| crystal | space group | case | method | remark | mean atomic volume [Å3/atom] | expt. |
|---|---|---|---|---|---|---|
| KMnOSe | No. 129 | - | DFT-r2SCAN | not the ground state | 21.9 | - |
| NiCu2Al4 | No. 65 | - | DFT-HSE06 | - | 13.8 | - |
| Nb2MoRu4Ag | No. 123 | - | DFT-PBEsol | - | 15.1 | - |
| nevskite (bismuth monoselenide) | - | ε_[1-100] = +1.5%, uniaxial | SevenNet-l3i5+D3(BJ) (machine-learned potential) | - | 29.3 | unstrained BiSe (Fm-3m): volume = 26.87 Å³/atom (diffraction) |
| Ti2HfMoC4 | No. 12 | - | PET-OMat-S (machine-learned potential) | - | 10.7 | - |
| AgIn2F7 | No. 166 | - | DFT-PBEsol | - | 13.3 | - |
| C2N4O4Te3 | No. 15 | - | r2SCAN+D3(BJ) | - | 17.6 | - |
| Co7Ni2 | P-31m | - | r2SCAN+rVV10 | - | 10.6 | - |
| Cd2OTe | No. 122 | +0.75% equibiaxial strain in (100) | PET-OMAD-S (machine-learned potential) | - | 23.4 | - |
| TaW3Si8 | No. 12 | - | DFT-PBEsol | - | 13.7 | - |
| Cs2HfF4Br2 | No. 12 | +2% equibiaxial strain in (001) | DFT-PBEsol | - | 28.3 | - |
| WP | Fm-3m | - | MACE-MPA-0 (machine-learned potential) | - | 15.2 | WP (Pnma): volume = 14.39 Å³/atom (diffraction) |